DFT results

- rosiaite-type SrSb2O6, neutral Sb_i, periodic cell with 27 atoms: PBEsol+D3 (remark: doubtful) net spin magnetisation per cell 0.122 μ_B, maximum local spin moment 0.011 μ_B
- PdPt7GeSi7 (P1): DFT-PBE (remark: doubtful: it includes the strain energy of another functional's geometry) mixing enthalpy with respect to Pm Pt8GeSi7 and Pm Pd8GeSi7 -2.386 meV per atom
- trigonal WMoN2 (P3m1): DFT-PBE DOS within ~0.4 eV of E_F 0.401 states/eV per atom
- PtTe2 (P-3m1), (11-20) surface, 6.1 Å film: DFT-PBE electron work function 4.5 eV [experimental value: PtTe2 (1T, P-3m1): work function = 4.65 eV (single crystal, (001) face, ultraviolet photoelectron spectroscopy)]
- C54-TiSi2, (001) surface, 4.2 Å slab: DFT (LDA) mean NN distance 2.455 Å, geometric slab thickness excluding atomic radii 2.193 Å, shortest interatomic distance 2.429 Å
- tetragonal RuCoNiCu (I-4m2), (100) surface, 7.1 Å slab: DFT-PBEsol DOS within ~0.2 eV of E_F 1.616 states/eV per atom
- trigonal GeSi3 (P3m1), neutral V_Si (site 8 of 9), periodic cell with 36 atoms: DFT-PBE mean outward relaxation of the nearest neighbours around the defect -0.215 Å, maximum host-atom displacement 0.506 Å
- rhombohedral InAlSe3 (R3c), (11-20) surface, 13.3 Å slab: DFT-PBEsol surface energy 0.4 J/m^2
- cubic KRbWCl6 (F-43m): DFT-r2SCAN formation energy per atom -1.5 eV per atom
- orthorhombic Co3Pd (Imm2): SevenNet-l3i5 (machine-learned potential) V/N 12 A^3/atom
- trigonal Mg3STe2 (P-3m1), (11-20) surface, 10.0 Å slab: DFT-HSE06 conduction band minimum below the vacuum level 3.9 eV
- orthorhombic PtNiGeSi (Pmc21), (010) surface, 12.0 Å slab: DFT-PBE surface energy 1.6 J/m^2